DFT results

As measured, TaS2 (P63/mmc) has a work function of 5.6 eV. At the PBE+D3(BJ) level, a sheet of 6R-TaS2 (R3m) (3 layers) shows a WF of 5.06 eV.